Calculated properties

When TeOS (P2_1/m) is calculated with r²SCAN+D3(BJ), the volume is 18.7 A^3/atom. When AuPtCa4 (C2/c) is calculated with SevenNet-0 (machine-learned potential), the volume is 29.6 A^3/atom. We ran PET-MAD-S 1.6 (machine-learned potential) on Hg2SiTe4 (I-42m) and found that its volume is 34.8 A^3/atom. When TlK (P6_3/mmc) is calculated with PBEsol, the volume is 38.2 A^3/atom. We ran HSE06+D3(BJ) on 1T-TaSe2 (P-3m1) and found that its volume is 20.2 A^3/atom. Measurements on TaSe2 (P63/mmc) find a volume of 21.58 Å³/atom (diffraction). When cubic PbRbBr3 is calculated with PBEsol, the volume is 40.3 A^3/atom. When GaS (Pnnm) is calculated with PET-MAD-S 1.6 (machine-learned potential), the volume is 22.6 A^3/atom. Measurements on GaS (P63/mmc) find a volume of 21.57 Å³/atom (diffraction). When PtSnGe (F-43m) is calculated with PET-MAD-S 1.6 (machine-learned potential), the volume is 20.5 A^3/atom.